Simulation summary

[DFT-r2SCAN] SrVAlS₄ (#125) (remark: doubtful): hole effective mass mh* harmonically averaged over directions = 2.911 mₑ
[DFT (LDA)] LaMn₂ (#227) (remark: not the ground state; doubtful): atomic volume = 15.7 Å^3/atom
[rSCAN] cubic potassium zinc trifluoride: atomic volume = 13.2 Å^3/atom; vs expt.: volume = 13.29 Å³/atom (diffraction)
[DFT-PBEsol] UIr₂Ge₂ (#139), (001) biaxial strain, ε = +2% (remark: not the ground state): minimum optical phonon frequency ω_min at the Γ point (imaginary modes negative) = 86.60 1/cm